1. hcp Ta (P63/mmc): optB88-vdW atomic volume 18.7 Å^3/atom [observed: Ta (P-421m): volume 18.41 Å³/atom (diffraction)]
2. V3PdZn8 (P4/mmm): MACE-MPA-0 (machine-learned potential) (remark: not the ground state) atomic volume 14.3 Å^3/atom
3. ZrTi2N3 (P-3m1, no. 164), (0001)-plane biaxial strain: -3%: PBEsol atomic volume 9.8 Å^3/atom
4. In2AlP3 (P-3m1, no. 164): PBE atomic volume 19.6 Å^3/atom
5. TaTiO4 (Cmmm, no. 65): PBEsol atomic volume 11.1 Å^3/atom
6. chalcopyrite ZnSiAs2 (I-42d, no. 122): PBEsol atomic volume 21.4 Å^3/atom
7. low cristobalite (SiO2), (100)-plane biaxial strain: +1%: PET-OMat-S (machine-learned potential) atomic volume 15.6 Å^3/atom [observed: unstrained SiO2 (P41212): volume 14.40 Å³/atom (338 K, diffraction)]
8. 2H-MoTe2 (P63/mmc, no. 194), (0001)-plane biaxial strain: +3%: rev-vdW-DF2 atomic volume 26.5 Å^3/atom [observed: unstrained MoTe2 (P63/mmc): volume 24.96 Å³/atom (diffraction)]
9. Sc5AlN6 (C2/m): MACE-MPA-0 (machine-learned potential) atomic volume 11.0 Å^3/atom
10. orthorhombic PtSi (Pnma): WC atomic volume 15.1 Å^3/atom [observed: volume 14.95 Å³/atom (diffraction)]
11. CaMgF4 (P4/mmm, no. 123): PBE atomic volume 12.3 Å^3/atom
12. K2CuAs (Cmcm, no. 63), (001)-plane biaxial strain: -0.75%: PBE atomic volume 28.6 Å^3/atom